Computed values

compound	space group	case	functional	remark	result	expt.
Co2FeSi	Fm-3m	-	DFT (LDA)	-	DOS near E_F (about ±0.4 eV) 1.238 states/eV per atom; spin polarisation of the electronic states near the Fermi level -64.97 %; maximum local spin moment 2.461 μ_B	ordered moment 2.6 μB (L2_1 full Heusler, for Fe, 300 K, XMCD at L2)
Ca₂GeS₄ (001)	Fddd	t_film = 11.3 Å	r2SCAN+D3(BJ)	-	E_vac − E_VBM 6.35 eV	-
Sr₂Ni₃	-	(100) film, around 8 Å in thickness	hybrid DFT (HSE06)	doubtful: the cells may be in different spin or electronic states, so their differences needn't come from the stated change	workfunction 2.71 eV	-
Sr₂Pd₄InAs₃	C222	Pd-site Co (CoPd) (site 1 of 3), site fraction 1/12	r2SCAN+rVV10	doubtful: it includes the strain energy of another functional's geometry	substitution energy E_sub 0.63 eV	-
Ni₄Au₂Si₇ (001)	C2/m	t_film = 14.9 Å	DFT (LDA)	doubtful: it includes the strain energy of another functional's geometry	surface formation energy 2.28 J m-2	-
RuAl₂ (001)	Fddd	t_film = 4.4 Å	hybrid DFT (HSE06)	doubtful: it includes the strain energy of another functional's geometry	surface formation energy 2.14 J m-2	-
Fe₄Ge (110)	I4/m	t_film = 13.1 Å	DFT (r2SCAN)	-	net magnetic moment μ 2.04 μB per atom	-
TiTe₄	P4/mcc	-	HISS	-	DOS near E_F (about ±0.4 eV) 0.139 states/eV per atom	-
CrRu₃ (100)	Imm2	t_film = 5.3 Å	r2SCAN+rVV10	doubtful: a missing or small moment may come from starting with too little spin, or none	DOS near E_F (about ±0.2 eV) 1.246 states/eV per atom	-
CaIrSn	P6̄2m	-	hybrid DFT (HSE06)	-	theoretical band gap 0.00 eV	-
Ni8AgCu3Sn4	P4/mmm	Zn substituting for Sn (next to 4 Ag, 2 Cu and 8 Ni), 1 in 8	HISS	doubtful: it relaxed to a cell whose proportions differ from the given one's by over 8%	DOS near E_F (about ±0.4 eV) 0.342 states/eV per atom	-
InGaAlAs₃ (112̄0)	P3m1	t_film = 6.2 Å	hybrid DFT (HSE06)	-	theoretical minimum direct band gap 1.258 eV	-
PtSTe	C2/m	neutral antisite S on the Pt sublattice (SPt), 36-atom supercell, referenced to the pure elements	PET-OMat-S (machine-learned potential)	doubtful: it includes the strain energy of another functional's geometry	formation enthalpy 2.30 eV	-
Na₃Ca₂TaO₆	Fddd	-	PET-MAD-S 1.6 (machine-learned potential)	-	volume 12.7 A^3/atom	volume 12.81 Å³/atom (298 K, diffraction)
MgYAu4Zn2	-	(11-20) film, about 9 Å thick	DFT-PBEsol	-	lattice parameter a 7.760 angstrom; lattice constant b 8.613 angstrom; ⟨d_NN⟩ 2.720 angstrom; vertical distance between the top and bottom atoms 6.915 angstrom	-
Sr₃Au₂Ge₂ (001)	C2/m	t_film = 21.7 Å	DFT-PBEsol	-	surface formation energy 0.84 J m-2	-